According to DFT-PBE, SbP<sub>4</sub>TaO<sub>10</sub> (#7) has a mean atomic volume of 15 Å³ per atom.

At the PET-OMat-S (machine-learned potential) level, GeSi5N8 (Pm) (+0.8% biaxial strain in the (001) plane) shows a strain energy E<sub>s</sub> of 1.823 meV/atom and an average in-plane stress (σ<sub>xx</sub> + σ<sub>yy</sub>)/2 (tensile > 0) of 3.316 GPa.

According to DFT-PBEsol, inverse spinel magnesium gallate (#74) (+2.25% axial strain along [001] at fixed cross-section) has a calculated bandgap of 2.4 eV.

According to DFT-PBE, HfTi<sub>3</sub>Ge<sub>2</sub>Si<sub>6</sub> (#3) (+1.5% biaxial strain parallel to (001), zero out-of-plane strain) has a density of electronic states g(E) within roughly 0.4 eV on either side of the Fermi level of 0.373 states/eV per atom, a strain energy E<sub>s</sub> of 5.806 meV/atom and an average in-plane stress (σ<sub>xx</sub> + σ<sub>yy</sub>)/2 (tensile > 0) of 4.231 GPa.

At the DFT-PBE level, GaSn3 (Fm-3m) shows a mean atomic volume of 26 Å³ per atom.

According to DFT-PBEsol, silver aluminum sulfide (#156) (uniaxial [1-100] strain of +1%) (remark: doubtful) has a m<sub>e</sub>* of 0.37 m_0.

According to rSCAN, PtAgCu<sub>2</sub> (#166) has a density of electronic states g(E) within roughly 0.2 eV on either side of the Fermi level of 0.312 states/eV per atom and a mean Fermi velocity ⟨v<sub>F</sub>⟩ of 9.534 10⁵ m/s.

At the PET-OMat-S (machine-learned potential) level, CdHgTe2 (P3m1) shows a bulk modulus of 31 GPa.

According to DFT-PBEsol, a sheet of In3GaSe4 (+4% biaxial strain in its plane) has a strain energy E<sub>s</sub> of 22.23 meV/atom and an average in-plane stress (tensile positive) of 2.484 N/m.

At the DFT-PBEsol level, BaSiSO<sub>6</sub> (#216) shows a mean atomic volume of 10 Å³ per atom.

According to DFT (LDA), CdZnGe<sub>4</sub>O<sub>10</sub> (#38) (under biaxial strain of -2.4% in the (001) plane) has a m<sub>e</sub>* of 0.22 m_0.

According to DFT-PBEsol, β-ZrSi (Cmcm) has a longitudinal sound velocity v<sub>l</sub> (polycrystalline) of 7.009 km s⁻¹, a shear sound speed (polycrystalline) of 4.120 km s⁻¹ and a θ<sub>D</sub>^el of 526.0 K.

According to DFT (r2SCAN), In<sub>3</sub>Bi (#225) (remark: doubtful) has a mean Fermi velocity ⟨v<sub>F</sub>⟩ of 9.930 10⁵ m/s.

At the PET-OMAD-S+D3(BJ) (machine-learned potential) level, Ga2TeSe (R3m) shows a bulk modulus of 37 GPa.

At the DFT-PBEsol level, InGaO3 (R3c) shows a mean atomic volume of 11 Å³ per atom. Experimentally, InGaO3 (P63/mmc) has a volume of 11.42 Å³/atom (diffraction).

At the DFT-PBEsol level, LaYCu2Sb4 (P4mm) (-1.2% uniaxial strain along [100]) shows a mean atomic volume of 23 Å³ per atom.

According to DFT-PBE, ordered ReS₁.₅Se₀.₅ (P3̄m1) (remark: doubtful: it includes the strain energy of another functional's geometry) has a formation energy from the elements of -0.3 eV/atom.

According to PET-OMat-S (machine-learned potential), 2H-silver (under biaxial strain of +1.5% in the (0001) plane) has a strain energy E<sub>s</sub> of 3.296 meV/atom and an average in-plane stress (σ<sub>xx</sub> + σ<sub>yy</sub>)/2 (tensile > 0) of 1.862 GPa.

According to DFT-PBE, InAlS3 (R32) has a θ<sub>D</sub>^el of 358.7 K.

According to MACE-MPA-0 (machine-learned potential), CrPO<sub>2</sub>S<sub>2</sub> (#65) (remark: doubtful: it relaxed to a cell whose proportions differ from the given one's by over 8%) has a bulk modulus of 131 GPa.

According to DFT-PBEsol, rutile titanium dioxide (#136) (under biaxial strain of +1.2% in the (001) plane) has a strain energy E<sub>s</sub> of 3.035 meV/atom and an average in-plane stress (σ<sub>xx</sub> + σ<sub>yy</sub>)/2 (tensile > 0) of 4.216 GPa.

At the DFT-PBEsol level, PbZnSe<sub>2</sub> (#156) shows a ρ of 6.186 g cm⁻³, an average nearest-neighbor distance of 2.557 Å, a unit-cell parameter a of 4.045 Å, a lattice parameter c of 8.158 Å and a mean bond length between the Zn site and its 4 nearest neighbours of 2.462 Å.

According to PET-OMat-S (machine-learned potential), lanarkite-type dilead molybdate (uniaxial [010] strain of -1%) has a strain energy E<sub>s</sub> of 0.309 meV/atom and a uniaxial normal stress (compression negative) of -0.532 GPa.

At the PBEsol+D3(BJ) level, K2CuBiI6 (Fm-3m) shows a calculated min. direct gap of 1.034 eV.